tetragonal LuY2Pt2 [P4/mbm, no. 127] was studied in DFT-r2SCAN, where its mean atomic volume equals 23.2 Å³/atom.
monoclinic BaUF6 [C2, no. 5] was studied in DFT-r2SCAN, where its mean atomic volume equals 14.6 Å³/atom.
Within r²SCAN+rVV10, orthorhombic CaHg2Sb [Cmcm, no. 63] is found to have a mean atomic volume of 25.4 Å³/atom.
cubic spinel CaFe2O4 was studied in r²SCAN+U+rVV10, where its mean atomic volume equals 12.1 Å³/atom.
Within DFT-HSE06, orthorhombic LiZnN [Pnma, no. 62] is found to have a mean atomic volume of 9.8 Å³/atom. When LiZnN (F-43m) is measured, the volume is 9.67 Å³/atom (diffraction).
Within DFT-r2SCAN, orthorhombic NaSiBO4 [Pca21, no. 29] is found to have a mean atomic volume of 10.6 Å³/atom. Experiment gives NaSiBO4 (P63) a volume of 10.25 Å³/atom (diffraction).
Within DFT-r2SCAN, Ca3La3Sb4 [P4/nmm] is found to have a mean atomic volume of 33.2 Å³/atom.
tetragonal NaPaF6 [P42/m, no. 84] was studied in DFT-r2SCAN, where its mean atomic volume equals 19.8 Å³/atom.
Within r²SCAN+U, ZnMn3O6 [R3] is found to have a mean atomic volume of 10.0 Å³/atom.
MAX-phase Ti2AlN was studied in DFT-r2SCAN, where its mean atomic volume equals 13.1 Å³/atom.
PbC2O4 [P42/mnm] was studied in r²SCAN+rVV10, where its mean atomic volume equals 14.2 Å³/atom.
orthorhombic CsBaCl3 [Imma, no. 74] was studied in DFT-PBE, where its mean atomic volume equals 41.4 Å³/atom.
monoclinic Ga2ZrO4 [P2/m, no. 10] was studied in DFT-r2SCAN, where its mean atomic volume equals 14.4 Å³/atom.
Within DFT-r2SCAN, CaMn2N3 [P3112] is found to have a mean atomic volume of 10.6 Å³/atom.
Within r²SCAN+rVV10, monoclinic Cs2AuBrCl6 [C2/m, no. 12] is found to have a mean atomic volume of 32.6 Å³/atom.
SrHgO2 [R-3m] was studied in r²SCANh, where its mean atomic volume equals 20.1 Å³/atom. Measurements on SrHgO2 (P3221) find a volume of 20.14 Å³/atom (diffraction).
hexagonal ZnMoO4 [P63mc, no. 186] was studied in DFT-r2SCAN, where its mean atomic volume equals 25.5 Å³/atom. In experiments on ZnMoO4 (P-1), the volume is 14.27 Å³/atom (diffraction).
orthorhombic NiMo2O6 [Pnnm, no. 58] was studied in r²SCAN+U, where its mean atomic volume equals 11.0 Å³/atom.
Within r²SCAN+U, tetragonal Cs2ScVF6 [I4/mmm, no. 139] is found to have a mean atomic volume of 18.9 Å³/atom.
Within DFT-PBE, GdFeO3-type BiMnO3 is found to have a mean atomic volume of 12.5 Å³/atom.
Within DFT-r2SCAN, orthorhombic Sr2CdZrO5 [Ima2, no. 46] is found to have a mean atomic volume of 15.7 Å³/atom.
Ca2V3O7 [P1] was studied in r²SCAN+U, where its mean atomic volume equals 12.5 Å³/atom.
Rb2Hg3S4 [Ibam] was studied in r²SCAN+rVV10, where its mean atomic volume equals 27.3 Å³/atom.
orthorhombic Hf4Os5P3 [Amm2, no. 38] was studied in DFT-r2SCAN, where its mean atomic volume equals 16.0 Å³/atom.
Within r²SCAN+rVV10, PbWO4 [I41/amd] is found to have a mean atomic volume of 17.1 Å³/atom. In the lab, PbWO4 (I41/a) shows a volume of 15.04 Å³/atom (290 K, diffraction).
Cu2OsBr6 [R-3] was studied in r²SCAN+rVV10, where its mean atomic volume equals 24.5 Å³/atom.
cubic Mn8Fe3Ni5 [Pm-3m, no. 221] was studied in DFT-r2SCAN, where its mean atomic volume equals 12.1 Å³/atom.
Within DFT-r2SCAN, Fe5Co2Ga [P4/mmm] is found to have a mean atomic volume of 11.9 Å³/atom.
Within DFT-r2SCAN, H2SiO2 [P41212] is found to have a mean atomic volume of 10.2 Å³/atom.
Within DFT-r2SCAN, trigonal MgTi2N [P-3m1, no. 164] is found to have a mean atomic volume of 14.6 Å³/atom.
Within DFT-r2SCAN, hexagonal Lu2Co9Ge8 [P6/mmm, no. 191] is found to have a mean atomic volume of 13.3 Å³/atom.
double perovskite LiLa2ReO6 was studied in DFT-r2SCAN, where its mean atomic volume equals 12.5 Å³/atom.